Calculated properties

[HSE06] Si: electronic permittivity = 11.2; vs measured: electronic permittivity 11.8 (square of refractive index, optical refractive index)
[RPBE] scheelite-type NaIO₄ (I4₁/a, tetragonal): electronic permittivity = 2.75
[HSE06+D3] CaTe2O5 (P21/c): electronic permittivity = 3.50
[PBE+D3] stibnite Sb₂S₃ (Pnma, orthorhombic): electronic permittivity = 14.8; vs measured: electronic permittivity 7.2 (in the basal plane, 320 K, infrared reflectance)
[PBE+D3] yttrium iron garnet (Y₃Fe₅O₁₂): electronic permittivity = 9.65; vs measured: electronic permittivity 4.84 (garnet)
[HSE06+D3] spinel CdCr₂O₄: electronic permittivity = 4.44; vs measured: electronic permittivity 4.6 (cubic spinel, single crystal, infrared reflectivity fit)
[PBE+D3] gahnite (ZnAl₂O₄): electronic permittivity = 3.45
[r²SCAN with independent particles and G0W0's gap] B1 SrO, on the r2SCAN structure: electronic permittivity = 3.16; vs measured: electronic permittivity 3.3 (from n squared)
[r²SCAN with spin-orbit coupling] weissbergite (TlSbS2) (P-1), on the r2SCAN+rVV10 structure (remark: by independent particles and with the shift to HSE06's gap): electronic permittivity = 9.57; vs measured: electronic permittivity 10.732 (300 K, refractive index dispersion)
[revPBE] cristobalite-type BPO₄: electronic permittivity = 2.57; vs measured: electronic permittivity 2.7 (tetragonal I-4, single crystal, in the basal plane, 300 K, FTIR reflectivity)
[PBEsol+U] CoBr₂ (P-3m1, trigonal) (remark: on the crystal relaxed again in that): electronic permittivity = 4.43
[B3LYP] Ba₂TiGe₂O₈ (Cmm2, orthorhombic): electronic permittivity = 3.08
[HSEsol] sanbornite (BaSi₂O₅): electronic permittivity = 2.59
[HSE06] rock-salt CaO (Fm-3m): electronic permittivity = 3.34; vs measured: electronic permittivity 3.4 (from n squared)
[PBEsol] PbF2 (Fm-3m), on the r2SCAN structure (remark: on the structure from r²SCAN): electronic permittivity = 3.39; vs measured: electronic permittivity 2.9 (fluorite, approximate value)
[r²SCAN0] ordered Ba₀.₆Sr₀.₄TiO₃ (C2/m, monoclinic): electronic permittivity = 5.01
[r²SCAN+D3] chalcopyrite ZnSiP2 (I-42d): electronic permittivity = 9.48; vs measured: electronic permittivity 9.26 (in the basal plane, 300 K, infrared reflectivity)
[HSE06] double perovskite Ba₂YTaO₆ (Fm-3m, cubic): electronic permittivity = 4.05
[r²SCAN with independent particles and HSE06's gap] chalcopyrite AgGaSe₂ (I-42d, tetragonal), on the r2SCAN structure: electronic permittivity = 7.17; vs measured: electronic permittivity 6.8 (chalcopyrite)
[HSE06+D3] Bi4O3(BO3)2 (P21/c): electronic permittivity = 4.78
[PBEsol] CuB₂O₄ (I-42d, tetragonal): electronic permittivity = 5.23
[LDA] PbO (P4/nmm): electronic permittivity = 6.81
[revPBE] CaFeSi₂O₆ (C2/c, monoclinic): electronic permittivity = 3.82
[revPBE] monazite NdPO₄: electronic permittivity = 3.46